{"compound": "In2Ga2SSe3", "space_group": "P3m1", "method": "PBE0+D4", "computed maximum gap around the Fermi energy [eV]": 1.828, "computed HOMO-LUMO gap [eV]": 1.828}
{"compound": "Ta3Ge5Si", "space_group": "C2", "method": "PBEsol", "N(E) within ~0.2 eV of E_F [states/eV per atom]": 0.367}
{"compound": "monoclinic TaTiSi4", "space_group": "P21/m", "system": "(010) slab, 3.6-Å-thick slab", "method": "PET-OMAD-S (machine-learned potential)", "surface energy per unit area [J m-2]": 1.83}
{"compound": "β-PtI2", "space_group": "P21/c", "system": "(001) slab, 13.4-Å-thick slab", "method": "PBEsol", "electron affinity χ [eV]": 5.18}
{"compound": "h-WO3", "space_group": "P6/mmm", "method": "PBEsol", "formation energy [eV per atom]": -2.16, "expt.": "WO3 (P21/c): formation enthalpy -201.45 kcal/mol (298 K, yellow form)"}
{"compound": "monoclinic Al4GaInN6", "space_group": "Cm", "method": "rSCAN", "remark": "doubtful: it includes the strain energy of another functional's geometry", "formation energy [eV per atom]": -1.23}
{"compound": "trigonal SnO2", "space_group": "P3221", "method": "PBEsol", "atomic volume [Å³ per atom]": 16.5, "expt.": "SnO2 (P42/mnm): volume 11.91 Å³/atom (diffraction)"}
{"compound": "triclinic In4NPAs2", "space_group": "P1", "system": "sulfur atom occupying a nitrogen lattice site (SN), 1 of 4 replaced", "method": "PBE", "a-axis lattice constant [Å]": 4.206, "lattice constant b [Å]": 7.230, "unit cell dimension c [Å]": 7.221, "average distance from the dopant site to its 4 nearest neighbors [Å]": 2.723, "relative change in mean atomic volume [%]": 3.525}
{"compound": "monoclinic ZrSe2", "space_group": "P21/c", "system": "(100) slab, 19.2-Å-thick slab", "method": "LDA", "ionization potential [eV]": 5.73, "expt.": "ZrSe2 (P-3m1): ionisation energy 6.12 eV (single crystal, (001) face, photoemission)"}
{"compound": "orthorhombic MoWTa2Se8", "space_group": "Pmm2", "system": "neutral vacant selenium site (VSe) (next to 2 Mo and 1 Ta), 24-atom supercell", "method": "vdW-DF-C09", "remark": "doubtful", "N(E) within ~0.4 eV of E_F [states/eV per atom]": 0.448}
{"compound": "orthorhombic Ti2SeS", "space_group": "Imm2", "system": "(100) slab, 9.9-Å-thick slab", "method": "rVV10", "remark": "doubtful: it includes the strain energy of another functional's geometry", "surface energy per unit area [J m-2]": 1.57}
{"compound": "trigonal Zn3Sn2MgS3Se3", "space_group": "P31m", "method": "PET-OMat-S (machine-learned potential)", "highest phonon frequency at q = 0 for the cell used in the calculation [cm^-1]": 308.3}
{"compound": "orthorhombic Mo2W2Ta", "space_group": "Fmm2", "system": "(010) slab, 4.5-Å-thick slab", "method": "PBE", "N(E) within ~0.2 eV of E_F [states/eV per atom]": 1.101}
{"compound": "tetragonal AlGa2N3", "space_group": "I-4m2", "system": "germanium atom occupying a nitrogen lattice site (GeN) (next to 4 Ga), 1 of 15 replaced", "method": "PBE+D3(BJ)", "total spin moment per cell [μB]": 0.999, "maximum atom-resolved spin moment [μB]": 0.347}
{"compound": "zinc-blende InSb", "space_group": "F-43m", "system": "(110) surface, 11.5 Å film", "method": "vdW-DF-C09", "ionization potential [eV]": 4.46, "expt.": "ionisation energy 4.84 eV (single crystal, (110) face, 1x1 surface)"}
{"compound": "rhombohedral Al3GaSb4", "space_group": "R3m", "system": "(11-20) slab, 6.5-Å-thick slab", "method": "PBEsol", "mean distance to the closest neighbouring atom [Å]": 2.662, "extent of the slab's atomic coordinates along the surface normal [Å]": 4.897, "smallest interatomic separation [Å]": 2.640}